TASK run on Sc3CoPd2 (space group P4/mmm, No. 123) finished: calculated band gap = 0.00 eV
ωB97X run on InFeB2O6 (space group R-3, No. 148) (remark: not the ground state) finished: calculated band gap = 8.52 eV
TASK run on Sc2O2S (scandium oxysulfide) (space group P-3m1, No. 164), biaxial ε∥ = -1.5%, (0001) plane finished: calculated band gap = 2.94 eV
DFT-r2SCAN run on Nb3Mo5 (space group Cmmm, No. 65) finished: calculated band gap = 0.00 eV
DFT-HSE06 run on Mg7Se2Te5 (space group R3m, No. 160), applied [11-20]–[0001] shear of +3.6% finished: calculated band gap = 2.67 eV
vdW-DF3-opt2 run on Pt2IrAg (space group Pmmm, No. 47) finished: calculated band gap = 0.00 eV
DFT-r2SCAN run on LiLuSiCO6 (space group R3) finished: calculated band gap = 4.61 eV
HISS run on KYS2 (space group P-3m1), on the lattice of KBiS2 finished: calculated band gap = 4.03 eV; vs measured: KYS2 (R-3m): optical gap = 4.01 eV (at room temperature, from photoluminescence excitation spectra, on an Eu-doped single crystal)
mTASK run on LiAlC (space group F-43m, No. 216) finished: calculated band gap = 1.44 eV
DFT-PBEsol run on Ge3Sn2C3 (space group Fmm2, No. 42) finished: calculated band gap = 0.00 eV
HSE12s run on MoCu (space group Pmma, No. 51) finished: calculated band gap = 0.00 eV
HISS run on Cr2InGaO8 (space group Imm2) (remark: doubtful) finished: calculated band gap = 1.80 eV
DD-r2SCANH run on MgBeSe2 (space group Cm, No. 8) finished: calculated band gap = 4.30 eV
DFT-HSE06 run on CsNa2LaI6 (space group R3, No. 146) finished: calculated band gap = 4.48 eV
HISS run on In2Al2As3Sb (space group R3m), +2% uniaxial strain along [1-100] finished: calculated band gap = 0.56 eV
DFT-PBEsol run on PdAuZn10 (space group C2/m, No. 12) finished: calculated band gap = 0.00 eV